First-principles data

According to GGA-PBEsol, ScTiB4 in Immm (remark: without LO-TO splitting) has a highest-frequency Γ mode without LO–TO splitting of 866 cm-1. According to GGA-PBEsol, Ga2BiSbO8 in Immm (remark: without LO-TO splitting) has a highest-frequency Γ mode without LO–TO splitting of 722 cm-1. At the GGA-PBEsol level, rock-salt CaO in Fm-3m (+1.6% uniaxial strain along [110], other dimensions held) (remark: without LO-TO splitting) shows a highest-frequency Γ mode without LO–TO splitting of 279 cm-1. When unstrained CaO (Fm-3m) is measured, the highest zone-centre phonon is 295 cm⁻¹ (infrared dielectric response). According to HSE, HfSeH2 in R3m (-1.5% (0001) biaxial strain) (remark: without LO-TO splitting) has a highest-frequency Γ mode without LO–TO splitting of 1487 cm-1. At the rev-vdW-DF2 level, KCuC2 in P4/mmm (remark: without LO-TO splitting) shows a highest-frequency Γ mode without LO–TO splitting of 1943 cm-1. In the lab, KCuC2 (P42/mmc) shows a highest zone-centre phonon of 1959 cm⁻¹ (powder, Raman). At the r²SCAN level, HgZnSe2 in Pmc2_1 (remark: without LO-TO splitting) shows a highest-frequency Γ mode without LO–TO splitting of 215 cm-1. At the r²SCAN level, Cr4Ru in I4/m (+1% (001) biaxial strain) (remark: without LO-TO splitting) shows a highest-frequency Γ mode without LO–TO splitting of 302 cm-1. According to r²SCAN, K4Be4AsP3 in Imm2 (remark: without LO-TO splitting) has a highest-frequency Γ mode without LO–TO splitting of 619 cm-1. At the PET-OMat-S (machine-learned potential) level, BaSr3Pd in Pm-3m (remark: without LO-TO splitting) shows a highest-frequency Γ mode without LO–TO splitting of 121 cm-1. According to GGA-PBEsol, CaInF6 in Fm-3m (remark: without LO-TO splitting) has a highest-frequency Γ mode without LO–TO splitting of 526 cm-1. According to r²SCAN, In2Ga2AlSb5 in Imm2 (remark: without LO-TO splitting) has a highest-frequency Γ mode without LO–TO splitting of 313 cm-1. At the rVV10 level, PtTiNb2S8 in P3m1 (+1.2% (0001) biaxial strain) (remark: without LO-TO splitting) shows a highest-frequency Γ mode without LO–TO splitting of 365 cm-1. According to GGA-PBEsol, BaRuCoAs2 in I-4m2 (remark: without LO-TO splitting) has a highest-frequency Γ mode without LO–TO splitting of 306 cm-1. At the PET-OMat-S (machine-learned potential) level, Zn3WN4 in I-42m (remark: without LO-TO splitting) shows a highest-frequency Γ mode without LO–TO splitting of 852 cm-1. According to r²SCAN, In2Ga3AsSb4 in R3m (remark: without LO-TO splitting) has a highest-frequency Γ mode without LO–TO splitting of 245 cm-1. At the r²SCAN level, Zn2Ga3AlO8 in R-3m (remark: without LO-TO splitting) shows a highest-frequency Γ mode without LO–TO splitting of 725 cm-1. According to PET-OMat-S (machine-learned potential), Ti2NiH2 in I4/mmm (remark: without LO-TO splitting) has a highest-frequency Γ mode without LO–TO splitting of 1278 cm-1. At the HSE level, HfAl7 in Fm-3m (remark: without LO-TO splitting) shows a highest-frequency Γ mode without LO–TO splitting of 340 cm-1. At the r²SCAN level, Sr2ZnBi2 in Cmc2_1 (remark: without LO-TO splitting) shows a highest-frequency Γ mode without LO–TO splitting of 152 cm-1. According to HSE, InAl3P3As in Pm (remark: without LO-TO splitting) has a highest-frequency Γ mode without LO–TO splitting of 443 cm-1. According to MACE-MPA-0 (machine-learned potential), Pb3HfTi2O9 in P4mm (remark: without LO-TO splitting) has a highest-frequency Γ mode without LO–TO splitting of 877 cm-1. At the GGA-PBEsol level, Ta3Ga in Pmmn (remark: without LO-TO splitting) shows a highest-frequency Γ mode without LO–TO splitting of 221 cm-1. At the SevenNet-0 (machine-learned potential) level, Eu3InO in Pm-3m (remark: without LO-TO splitting) shows a highest-frequency Γ mode without LO–TO splitting of 108 cm-1. At the HSE level, IrRu in Pm-3m (remark: doubtful; without LO-TO splitting) shows a highest-frequency Γ mode without LO–TO splitting of 146 cm-1.